Computed values

| compound | space group | case | measured | theory | remark | result |
|---|---|---|---|---|---|---|
| K4I3Cl | Pm-3m | - | - | PET-MAD-S 1.6+D3(BJ) (machine-learned potential) | - | Voigt–Reuss–Hill shear modulus 8.26 GPa; isotropic Young's modulus in the Voigt–Reuss–Hill (VRH) scheme 20.79 GPa; elastic stiffness constant C11 37.51 GPa; elastic stiffness constant C12 2.71 GPa; elastic stiffness constant C44 4.76 GPa; Poisson's ratio (Voigt–Reuss–Hill average) 0.258 |
| Fe2Mn | I4/mmm | -1.5% uniaxial strain along [110] | - | PBEsol | doubtful | N(E) within ~0.2 eV of E_F 1.124 states/eV per atom; average band velocity magnitude at E_F 3.233 10⁵ m/s; spin polarization near E_F -10.45 %; maximum site-projected spin moment 1.520 Bohr magnetons; strain energy E_s 1.094 meV per atom; longitudinal stress in uniaxial tension (+) or compression (−) -2.648 GPa |
| Cd4MgSe2Te3 | I-4m2 | +1.5% strain applied along the [110] axis | - | PBEsol | - | volume per atom 31 Å³ per atom |
| MoVN2 | P-6m2 | +1.5% strain applied along the [11-20] axis | - | PBEsol | - | calculated energy gap 0.0 eV |
| GaBNP | P-6m2 | - | - | PBE+D4 | - | calculated energy gap 0.2 eV |
| Sn5Ge4Si | Cm | - | - | PET-OMat-S (machine-learned potential) | - | volume per atom 29 Å³ per atom |
| TiMnO3-II | - | - | - | HSEsol | - | calculated energy gap 3.0 eV |
| Cu2CsBr3 | Cmcm | fixed CsCu2I3 cell | - | GLLB-SC | - | hole eff. mass (directional harmonic avg.) 2.099 m_0 |
| Mo2SbS2 | P2_1/m | -1% strain applied along the [001] axis | - | PBE | - | N(E) within ~0.2 eV of E_F 0.339 states/eV per atom; strain energy E_s 0.518 meV per atom; longitudinal stress in uniaxial tension (+) or compression (−) -0.802 GPa |
| MnFe2Sn | P4/mmm | - | - | SevenNet-l3i5 (machine-learned potential) | doubtful: it relaxed to a cell whose proportions differ from the given one's by over 8% | Voigt–Reuss–Hill shear modulus 38.95 GPa; isotropic Young's modulus in the Voigt–Reuss–Hill (VRH) scheme 106.9 GPa; highest Γ-point phonon frequency of the simulation cell 278.4 1/cm; Poisson's ratio (Voigt–Reuss–Hill average) 0.373; speed of sound (longitudinal, polycrystalline) 4.658 km/s; polycrystalline shear wave velocity 2.098 km/s |
| Sr2FeO3F | P4/nmm | spins alternating (001) planes | - | r2SCAN | doubtful | N(E) within ~0.4 eV of E_F 0.139 states/eV per atom |
| kesterite SnZnCu2S4 | - | +3% isotropic strain within the (001) plane | unstrained SnZnCu2S4 (I-4): volume = 20.02 Å³/atom (293 K, diffraction) | PET-OMat-S (machine-learned potential) | - | volume per atom 21 Å³ per atom |